Crystal & Space group & System & measured & Method & Cell volume per atom [Å³/atom] \\
\hline
Na3Ag2AuC6 & C2/m & - & - & DFT (r2SCAN) & 18.2 \\
YBiO2I2 & P4mm & - & - & optB88-vdW & 24.8 \\
FrBiF6 & R-3 & - & - & PET-MAD-S 1.6 (machine-learned potential) & 18.7 \\
ordered MoTa0.5Nb0.5C2 & Pmm2 & - & - & hybrid DFT (HSE06) & 10.6 \\
CaMgAu2In2 & P-3m1 & - & - & r2SCAN+SOC & 22.2 \\
LaBiAl2O6 & Imm2 & under uniaxial strain of +1.5% in the [100] direction & - & DFT (PBEsol) & 10.9 \\
AgZn2Ga & R3m & - & - & DFT (PBEsol) & 15.6 \\
CdNSe2S & P-1 & - & - & rVV10 & 21.0 \\
PtPbF6 & R-3 & - & - & hybrid DFT (HSE06) & 17.7 \\
Ta2Mo3C2N3 & P-6m2 & - & - & DFT (r2SCAN) & 10.5 \\
indium nitride (InN) & P-6m2 & - & InN (P63mc): volume 15.39 Å³/atom (diffraction) & DFT (LDA) & 12.6 \\
ordered Mg0.5Cd0.5Sc4Zr & I4/mmm & under biaxial strain of +1.6% in the (110) plane & - & DFT (PBEsol) & 23.2 \\
LiMgPtSb & F-43m & - & - & DFT (r2SCAN) & 17.0 \\
BeCd3SeTe3 & P3m1 & - & - & DFT (PBEsol) & 29.5 \\
iron chromium sulfide (FeCr2S4) & C2/m & under biaxial strain of -0.8% in the (001) plane & unstrained FeCr2S4 (Fd-3m): volume 17.83 Å³/atom (diffraction) & DFT (r2SCAN) & 13.4 \\
V3CN2 & Ima2 & - & - & SevenNet-0 (machine-learned potential) & 9.5 \\
silver indium selenide (AgInSe2) & R-3m & under uniaxial strain of -0.75% in the [1-100] direction & unstrained AgInSe2 (I-42d): volume 27.00 Å³/atom (diffraction) & DFT (LDA) & 21.2 \\
L10 iron platinum & P4/mmm & under uniaxial strain of +1% in the [100] direction & unstrained FePt (P4/mmm): volume 13.80 Å³/atom (diffraction) & PET-OMat-S (machine-learned potential) & 14.1 \\
Y2InN & P6_3/mmc & - & - & PET-OMat-S (machine-learned potential) & 21.2 \\
Mo2RuCu & Fm-3m & - & - & hybrid DFT (HSE06) & 14.2 \\
diplatinum silicide (Pt2Si) & I4/mmm & - & volume 15.49 Å³/atom (diffraction) & TM & 15.3 \\
VWP2 & Pmc2_1 & - & - & r2SCAN+SOC & 13.9 \\
TiIrAl4 & Cmmm & - & - & DFT (LDA) & 17.8 \\
zincblende boron phosphide & - & under biaxial strain of -2.4% in the (111) plane & unstrained BP (F-43m): volume 11.77 Å³/atom (diffraction) & SOGGA & 11.0 \\